CoBC (P-6m2, hexagonal), pressurized to 3 GPa by DFT (PBE) -> lattice constant a 2.729 Å, c-axis lattice parameter 3.552 Å, volumetric mass density 5.925 g cm⁻³, average nearest-neighbor distance ⟨dNN⟩ 1.842 Å, shortest Co nearest-neighbour distance 2.374 Å, maximum first-shell Co–neighbour separation r_max 2.374 Å
K2NiF4-type Ba2RuO4 (I4/mmm, tetragonal) by SevenNet-l3i5 (machine-learned potential) -> atomic volume 16 A^3/atom
KLiVF6 (F-43m, cubic) by DFT (PBE) -> formation energy per atom -2.9 eV/atom
Sr2TiSnO6 (Fm-3m, cubic), (001) in-plane biaxial strain of +2%, no out-of-plane cell relaxation by SevenNet-l3i5 (machine-learned potential) -> energy relative to the unstrained structure 11.35 meV/atom, average in-plane normal stress (+ tensile, − compressive) 6.610 GPa
SnZrO3 (R3m, rhombohedral), +0.5% (0001) biaxial strain by PBE+D3(BJ)-ATM -> static εr 27
B32 lithium aluminide, pressurized to 8 GPa by PET-MAD-S 1.6 (machine-learned potential) -> atomic volume 14 A^3/atom
ordered Sc0.5Ga0.5N (R-3m, rhombohedral) by DFT (PBEsol) -> hole effective mass (harmonic mean over directions) 0.644 m0
hexagonal BaTiS3 (P63/mmc), at 1.5 GPa by DFT (PBE) -> atomic volume 23 A^3/atom [experimental value: BaTiS3 (P63/mmc) at ambient pressure: volume 22.92 Å³/atom (diffraction)]
Hf2Si3C5 (R3m, rhombohedral) by DFT (PBE) -> hole effective mass (harmonic mean over directions) 0.433 m0
CoCu3 (R-3m, rhombohedral) by LAK -> average DOS within approximately ±0.2 eV of the Fermi level 0.397 states/eV per atom, average vF 6.372 10⁵ m/s, spin polarization around the Fermi energy -32.38 %, maximum local spin moment 1.985 Bohr magnetons
ordered In0.75Al0.25P0.75As0.25 (Aem2, orthorhombic) by SevenNet-0 (machine-learned potential) -> atomic volume 26 A^3/atom
CdCuSSe (Pmm2, orthorhombic) by DFT (PBE) (remark: without LO-TO splitting) -> highest-frequency Γ mode without LO–TO splitting 286 cm^-1
Y2ScInN4 (P2/m) by DFT (PBEsol) -> shortest N nearest-neighbour distance 2.304 Å, maximum first-shell N–neighbour separation r_max 2.426 Å
Ga2Al2As3Bi (Pm, monoclinic), +3% (001) biaxial strain by DFT (PBE) -> energy relative to the unstrained structure 16.71 meV/atom, average in-plane normal stress (+ tensile, − compressive) 3.270 GPa
Ag2In (Pmm2, orthorhombic), (100) in-plane biaxial strain of +2.4%, no out-of-plane cell relaxation by DFT (PBE) (remark: doubtful) -> energy relative to the unstrained structure 9.523 meV/atom
rutile ZnF2 (P42/mnm), +2.4% biaxial strain in the (001) plane, other dimensions held by DFT (PBE) -> energy relative to the unstrained structure 6.381 meV/atom, average in-plane normal stress (+ tensile, − compressive) 3.878 GPa